Simulation summary

Crystal  Symmetry  Case  Theory  Remark  Result  expt.
MnRb2Br4  I4/mmm, tetragonal  -  rSCAN  not the ground state  largest local magnetic moment (spin contribution) 4.508 μ_B  -
C8H20AsLiO4  C2/c, monoclinic  at 9 GPa  rVV10  doubtful: the result may have an error that comes from the set-up or the analysis  largest local magnetic moment (spin contribution) 0.796 μ_B  -
Ag2Cr2SnS6  C2/c  -  GGA-PBEsol  -  largest local magnetic moment (spin contribution) 2.800 μ_B; energy difference ΔE with respect to the C2/m arrangement having 67% dissimilar-atom pairs -1.505 meV/atom  -
MnCd3S3Se  Amm2, orthorhombic  +2% biaxial strain in the (001) plane  DFT-LDA  -  largest local magnetic moment (spin contribution) 4.118 μ_B; spin-orbit-induced magnetic anisotropy energy (positive for an easy axis) -0.003 meV/atom; magnetocrystalline anisotropy energy density (positive for an easy axis) -0.020 MJ/m³; orbital contribution to the magnetic moment of the most magnetic element 0.006 μ_B  -
VCsAs2O7  C2, monoclinic  +4.5% biaxial strain in the (010) plane  PBEsol+SOC  -  largest local magnetic moment (spin contribution) 1.798 μ_B; maximum absolute local orbital moment 0.060 μ_B  -
FeGe2F6  P-1, triclinic  -  HSE  -  largest local magnetic moment (spin contribution) 3.745 μ_B  -
V2TiHfSe2Te6  P1, triclinic  on the lattice of HfTiZr2Se2Te6  HISS  -  largest local magnetic moment (spin contribution) 2.003 μ_B  -
NiWO4  P2/c  -1% biaxial strain in the (010) plane  LAK  -  largest local magnetic moment (spin contribution) 1.690 μ_B  unstrained NiWO4 (P2/c): ordered moment = 2.25 μB (single crystal, for Ni, single-crystal neutron diffraction)
Co5Ru  Cmmm, orthorhombic  -  GGA-PBEsol  doubtful  largest local magnetic moment (spin contribution) 1.227 μ_B  -
Au7CoSi2  I4/mmm, tetragonal  on the lattice of CoPt7Si2  r²SCAN  -  largest local magnetic moment (spin contribution) 1.984 μ_B  -
CrB2  Cmmm  spins up-up-down-down  DFT-LDA  -  largest local magnetic moment (spin contribution) 0.976 μ_B  CrB2 (hexagonal C32 (AlB2-type), P6/mmm): ordered moment = 0.5 μB (single crystal, for Cr, neutron scattering)
FeAgSrF6  P-31c, trigonal  -  r²SCAN  -  largest local magnetic moment (spin contribution) 4.290 μ_B  -
PbNiK2O4  P2/m, monoclinic  spins ferromagnetic  GGA-PBEsol  -  largest local magnetic moment (spin contribution) 1.547 μ_B  -
NpBr3  P6_3/m, hexagonal  +2.4% biaxial strain in the (0001) plane, other dimensions held  GGA-PBEsol  -  largest local magnetic moment (spin contribution) 3.790 μ_B; energy difference ΔE with respect to the unstrained lattice 6.433 meV/atom; half-trace of the in-plane stress tensor (compression negative) 1.399 GPa  -
VMgO3  Cmcm, orthorhombic  -3% biaxial strain in the (010) plane  WC  -  largest local magnetic moment (spin contribution) 0.963 μ_B; energy difference ΔE with respect to the unstrained lattice 16.04 meV/atom; half-trace of the in-plane stress tensor (compression negative) -6.142 GPa  -
NiYb2BaO5  Immm, orthorhombic  -  HLE17  4f moments left out  largest local magnetic moment (spin contribution) 1.573 μ_B  -
wolframite-type MoNiO4  -  spins parallel  TASK  -  largest local magnetic moment (spin contribution) 1.637 μ_B  MoNiO4 (C2/m): ordered moment = 1.45 μB (for Ni, 1.5 K, neutron powder diffraction)
GaCrB2O6  R-3, rhombohedral  spins up-up-down  PBEsol+SOC  -  largest local magnetic moment (spin contribution) 2.800 μ_B; maximum absolute local orbital moment 0.031 μ_B; total energy with respect to the solution started from parallel spins 0.498 meV per Cr atom  -
ilmenite TiNiO3  -  at 12 GPa  HSE  -  largest local magnetic moment (spin contribution) 1.700 μ_B  TiNiO3 (ilmenite, R-3) at ambient pressure: ordered moment = 2.25 μB (for Ni)
LuVPO  Pmma  +1% biaxial strain in the (100) plane  HSEsol  -  largest local magnetic moment (spin contribution) 2.119 μ_B; energy difference ΔE with respect to the unstrained lattice 2.748 meV/atom; half-trace of the in-plane stress tensor (compression negative) 2.591 GPa  -
Mn2GeCl6  C2/m, monoclinic  on the lattice of Mn2GeBr6  r²SCAN+rVV10  -  largest local magnetic moment (spin contribution) 4.600 μ_B  -
PuNa2Cl6  C2/m, monoclinic  -  GGA-PBEsol  -  largest local magnetic moment (spin contribution) 3.952 μ_B  -
Ag2FeCuP2O8  P-4  +3% uniaxial strain along [001]  PBEsol+U  -  largest local magnetic moment (spin contribution) 3.748 μ_B  -
MnRb2CsO4  I-42m, tetragonal  at 0.5 GPa  AM05  -  largest local magnetic moment (spin contribution) 1.537 μ_B  -
MoCuO4  Cmcm, orthorhombic  +2.4% uniaxial strain along [100], other dimensions held  r²SCAN  -  largest local magnetic moment (spin contribution) 0.689 μ_B; energy difference ΔE with respect to the unstrained lattice 4.509 meV/atom; applied uniaxial stress (σ > 0 for tension) 5.059 GPa  -
CuRhF6  C2/m, monoclinic  C2/m order with 100% unlike pairs  r²SCAN+rVV10  -  largest local magnetic moment (spin contribution) 0.824 μ_B  -
CuGd2O4  I4/mmm, tetragonal  -2.4% uniaxial strain along [100]  HSE  -  largest local magnetic moment (spin contribution) 6.841 μ_B  -
ZrCoO3  R-3, rhombohedral  -  HSE12s  -  largest local magnetic moment (spin contribution) 2.752 μ_B  -
TiMn2CoO6  R3, rhombohedral  -  GGA-PBEsol  -  largest local magnetic moment (spin contribution) 3.362 μ_B; Poisson's ratio νH in the Hill approximation 0.392; longitudinal sound velocity vl (polycrystalline) 5.587 km s⁻¹; polycrystalline shear wave velocity 2.356 km s⁻¹; θD from elastic constants 373.6 K  -
Sn3VSe8  P-3m1, trigonal  -1.5% biaxial strain in the (0001) plane  HSE06+D3(BJ)  -  largest local magnetic moment (spin contribution) 1.444 μ_B  -
orthorhombic CuGeO3  -  +3% shear strain between [001] and [100]  r²SCAN+D3(BJ)  -  largest local magnetic moment (spin contribution) 0.691 μ_B; energy difference ΔE with respect to the unstrained lattice 0.879 meV/atom; shear component of the stress tensor 0.869 GPa  -
NaMnAs2  I4/mmm  at 1.5 GPa  HSE  -  largest local magnetic moment (spin contribution) 3.684 μ_B  -